ScNaSSe in No. 160, at the lattice parameters of ScAgSSe; hybrid DFT (HSE06); theoretical direct band gap 3.381 eV
wurtzite CdTe; r²SCANh+SOC; theoretical direct band gap 1.456 eV; vs measured: CdTe (P63mc): band gap = 1.47 eV (film, UV-Vis absorption)
CaCu2SiO4 in I-42m; hybrid DFT (HSE06) (remark: doubtful: it relaxed to a cell whose proportions differ from the given one's by over 8%); theoretical direct band gap 2.154 eV
MoSiGe in P3212, +1.5% biaxial strain in the (0001) plane, other dimensions held; HISS; theoretical direct band gap 1.082 eV; energy difference ΔE with respect to the unstrained lattice 9.342 meV atom⁻¹; ⟨σ∥⟩ (tension positive) 6.955 GPa
GeSi5 in No. 10; mBJ; theoretical direct band gap 1.294 eV
SnHfSi2O8 in No. 12; hybrid DFT (HSE06); theoretical direct band gap 4.744 eV
Ge5Si3 in No. 6, (001)-plane biaxial strain: +3.6%; hybrid DFT (HSE06) (remark: doubtful); theoretical direct band gap 0.537 eV
MgTe in F-43m; DFT (r2SCAN); theoretical direct band gap 3.096 eV; vs measured: band gap = 3.5 eV (quoted in the Experimental column of Table 1)
CsHg2InSe4 in I222; RS-DDH; theoretical direct band gap 2.750 eV
bismuth niobium oxide (BiNbO4) in No. 13, at the lattice parameters of InNbO4; hybrid DFT (HSE06); theoretical direct band gap 3.142 eV; vs measured: unstrained BiNbO4 (P-1): band gap = 3.36 eV (powder, diffuse reflectance)
alpha-LiIO3, P = 2.5 GPa; GLLB-SC; theoretical direct band gap 5.953 eV
magnesium zinc telluride (MgZn4Te5) in No. 82; B3PW91; theoretical direct band gap 2.652 eV
aluminum tin selenide (Al2SnSe) in No. 122; HSE12s; theoretical direct band gap 1.627 eV
Cs2ThBr5I in No. 107, [100] axis strained uniaxially by -1.6%; PBE0; theoretical direct band gap 5.587 eV; energy difference ΔE with respect to the unstrained lattice 0.373 meV atom⁻¹; applied uniaxial stress (σ > 0 for tension) -0.176 GPa
HgGa4As4S in R3m; SCAN0; theoretical direct band gap 1.845 eV
Na2CaGeCl6 in No. 146, -2.25% (0001) biaxial strain, out-of-plane dimension fixed; hybrid DFT (HSE06); theoretical direct band gap 5.130 eV